Al2B3N4P (space group Imm2) / PET-OMAD-S (machine-learned potential) / lowest zone-center optical phonon frequency (negative if imaginary) 198.5 cm-1
CaYCo2Ge2 (space group P-3m1) / HSE06 hybrid DFT / theoretical Eg 0.0 eV
ordered Sc0.2Al0.8N (space group I-4m2) / DD-PBE0 / theoretical Eg 4.2 eV; vs lab value: Sc0.2Al0.8N (wurtzite, P63mc): band gap 5.4 eV (film, optical absorption)
Na2NiZnO4 (space group P2/m), [100] axis strained uniaxially by +2.4% / r2SCAN meta-GGA (remark: without LO-TO splitting) / highest phonon wavenumber at q = 0 (without LO–TO splitting) 565 cm-1